Calculated properties

Formula  Space group  Case  measured  Method  Result
SrAl2Se4  Cccm  -  -  DFT-HSE06  calculated widest DOS gap near the Fermi level EF 4.070 eV; calculated ε(lowest unoccupied) − ε(highest occupied) 4.070 eV
Li4Sr3Ge2N6  C2/m  neutral N vacancy (4-fold site), 45-atom cell  -  DSH  calculated widest DOS gap near the Fermi level EF 2.083 eV; calculated ε(lowest unoccupied) − ε(highest occupied) 1.335 eV; total spin moment per cell 1 Bohr magnetons
ordered In0.25Al0.75P0.5As0.5  P3m1  -  -  r2SCAN+D4  calculated widest DOS gap near the Fermi level EF 1.874 eV; calculated ε(lowest unoccupied) − ε(highest occupied) 1.874 eV
ZrGeO4  C2/c  Cu dopant on a Zr site, 1 in 4  -  DD-r2SCANH  calculated widest DOS gap near the Fermi level EF 3.575 eV; total spin moment per cell 3 Bohr magnetons; maximum site-projected spin moment 1.035 Bohr magnetons
BGO (Bi4Ge3O12)  -  Cr dopant on a Bi site, 1 in 8  undoped Bi4Ge3O12 (eulytite, I-43d): band gap = 4.1 eV (298 K, approximate)  DFT-HSE06  calculated widest DOS gap near the Fermi level EF 4.022 eV; calculated ε(lowest unoccupied) − ε(highest occupied) 4.022 eV; total spin moment per cell 3 Bohr magnetons; maximum site-projected spin moment 2.528 Bohr magnetons
CaPdF5  C2/c  O dopant on a F site (site 1 of 3), 5% O  -  DFT-HSE06  calculated widest DOS gap near the Fermi level EF 2.321 eV; calculated ε(lowest unoccupied) − ε(highest occupied) 2.321 eV
zinc-blende MgSe  F-43m  Rh dopant on a Mg site, 12.5% Rh  undoped MgSe (zinc blende, F-43m): band gap = 4.05 eV (300 K)  DFT-HSE06  calculated widest DOS gap near the Fermi level EF 1.611 eV; calculated ε(lowest unoccupied) − ε(highest occupied) 1.611 eV; total spin moment per cell 3 Bohr magnetons; maximum site-projected spin moment 1.966 Bohr magnetons
ordered In0.5Al0.5N  Cm  neutral vacancy on the In sublattice (site 2 of 3), 32-atom cell  In0.5Al0.5N (alloy, wurtzite, P63mc): optical gap = 2.56 eV (film, sputtered on sapphire, degenerate n-type 10^20-10^21 cm-3, Burstein-Moss shifted)  r2SCAN+D4  calculated widest DOS gap near the Fermi level EF 0.678 eV; calculated ε(lowest unoccupied) − ε(highest occupied) 0.678 eV
orthorhombic MgGeN2  Pna21  -  MgGeN2 (Pna21): band gap = 4.28 eV (film, optical transmittance)  DFT-r2SCAN  calculated widest DOS gap near the Fermi level EF 3.324 eV; calculated ε(lowest unoccupied) − ε(highest occupied) 3.324 eV
MoSSe  -  2D sheet  -  HISS  calculated widest DOS gap near the Fermi level EF 2.208 eV; calculated ε(lowest unoccupied) − ε(highest occupied) 2.208 eV
W2S3Se  P3m1  -  -  r2SCAN+D3(BJ)  calculated widest DOS gap near the Fermi level EF 1.012 eV; calculated ε(lowest unoccupied) − ε(highest occupied) 1.012 eV
K2NiF4-type Ba2ZrO4  -  Pb dopant on a Zr site, 1 in 5  -  TM  calculated widest DOS gap near the Fermi level EF 3.230 eV; calculated ε(lowest unoccupied) − ε(highest occupied) 3.230 eV